Calculated properties

formula, symmetry, case, functional, remark, result, experiment
rutile vanadium dioxide, P42/mnm, "ε_[001] = -2.4%, uniaxial", DFT (PBE), -, electronic density of states near the Fermi level (within about 0.2 eV) 0.515 states/eV per atom; degree of spin polarisation around E_F 85.15 %; largest atomic spin magnetic moment 1.027 μB; strain-induced change in total energy 7.013 meV per atom; stress along the uniaxial loading direction (positive for tension) -9.125 GPa, -
trigonal Pb3C2Ge, P3m1, -, PET-OMat-S (machine-learned potential), doubtful: it includes the strain energy of another functional's geometry, E_f 1.16 eV/atom, -
monoclinic Ca2VN3, C2/c, pressurized to 6 GPa, DFT (PBEsol), -, a 5.409 Å; unit cell dimension b 10.17 Å; unit-cell parameter c 11.35 Å; ρ 3.687 g cm⁻³; mean NN distance 1.963 Å; shortest center-to-vertex distance in the N coordination polyhedron 1.730 Å, "Ca2VN3 (C2/c): a = 5.595, b = 10.41, c = 11.622 Å (powder, 293 K, diffraction, on the paper's own axes)"
tetragonal perovskite sodium tantalate, -, -, DFT-LDA, -, cell volume per atom 11.5 Å³ per atom, NaTaO3 (Pnma): volume 11.74 Å³/atom (diffraction)